First-principles data

alpha-Zn3P2 (space group P42/nmc)
functional: DFT (PBE)
calculated band-gap energy: 0.3 eV
expt.: band gap = 1.5 eV (tetragonal, direct)

titanium tin sulfide TiSnS₄ (space group P-3m1), -0.8% biaxial strain in the (0001) plane
functional: GW (G0W0 from PBE)
calculated band-gap energy: 1.1 eV

indium sulfide InS (space group C2/m)
functional: B3LYP
calculated band-gap energy: 1.8 eV
expt.: InS (orthorhombic, Pnnm): band gap = 1.9 eV

molybdenum tungsten oxide MoWO₆ (space group P4mm)
functional: HSE03
calculated band-gap energy: 1.0 eV

molybdenum telluride MoTe₂, isolated sheet
functional: HSE06@PBE
calculated band-gap energy: 1.6 eV

In3GaP4 (space group R3m), on the lattice of In3GaAs4
functional: DFT (r2SCAN)
calculated band-gap energy: 0.2 eV
expt.: In0.75Ga0.25P (P63mc): band gap = 1.6 eV (nanostructure, 10 K, photoluminescence assigned to band-to-band emission)

CoAuNi2Si4 (space group Pm), -3% biaxial strain in the (001) plane
functional: DFT (PBE)
calculated band-gap energy: 0.0 eV

zirconium hafnium oxide ZrHfO₄ (space group P-4m2)
functional: PBE0@PBE
calculated band-gap energy: 7.0 eV

barium calcium titanium oxide BaCaTi₂O₆ (space group P4/mmm), -0.5% uniaxial strain along [110]
functional: DFT (PBEsol)
calculated band-gap energy: 1.8 eV

WMo3Te8 (space group Pmm2), -0.8% biaxial strain in the (010) plane
functional: HSE06@PBE
calculated band-gap energy: 1.1 eV

cadmium hafnium zirconium oxide Cd₂HfZrO₆ (space group P4/mmm)
functional: DFT (PBE)
calculated band-gap energy: 0.0 eV

nickel tungsten oxide NiWO₄ (space group P2/c), +3% uniaxial strain along [100], other dimensions held
functional: DFT (r2SCAN)
remark: not the ground state
calculated band-gap energy: 1.8 eV
expt.: NiWO4 (P2/c): optical gap = 3.0 eV (from a Tauc plot that assumes an indirect gap, at room temperature, by optical absorption, on a platelet of compacted powder)

t-ZrO₂
functional: GW (G0W0 from PBE)
calculated band-gap energy: 5.5 eV
expt.: band gap = 5.8 eV (tetragonal)

GaAl2As3 (space group P3m1), +1% biaxial strain in the (11-20) plane
functional: DFT (PBEsol)
calculated band-gap energy: 0.9 eV

Ge1 Hf4 O16 Si2 Sn1 (space group P-4m2), -0.75% biaxial strain in the (001) plane
functional: DFT (PBE)
calculated band-gap energy: 3.5 eV

marcasite-type RuTe₂
functional: HSE06@PBE
calculated band-gap energy: 0.9 eV
expt.: RuTe2 (phase not stated): band gap = 0.25 eV

Al1 B2 N3 (space group Cm), +2.4% shear strain between [010] and [100]
functional: PW91
calculated band-gap energy: 2.6 eV

MgCd2ZnO4 (space group Pm), +3.6% biaxial strain in the (001) plane
functional: PBE0
calculated band-gap energy: 2.7 eV

LiNi6In3Sb3 (space group P-6m2)
functional: DFT (r2SCAN)
calculated band-gap energy: 0.0 eV

ZnSnPAs (space group I212121), -3% biaxial strain in the (001) plane
functional: PBE+D3
calculated band-gap energy: 0.2 eV

Ga1 O4 P1 (space group I-4)
functional: HSE06@PBE
calculated band-gap energy: 6.8 eV
expt.: Ga1 O4 P1 (P3121): band gap = 7.1 eV

Ta₆AgAl intermetallic (space group Pm-3), +1.5% biaxial strain in the (001) plane
functional: DFT (PBE)
calculated band-gap energy: 0.0 eV

zinc-blende SiGe
functional: DFT (LDA)
calculated band-gap energy: 0.5 eV
expt.: Si0.5Ge0.5 (alloy, amorphous): optical gap = 1.45 eV (film, hydrogenated a-Si,Ge:H, about 50 at.% Ge, glow discharge, Tauc plot)

Cd1 Cs2 O6 S2 (space group R-3m)
functional: DFT (PBEsol)
calculated band-gap energy: 3.3 eV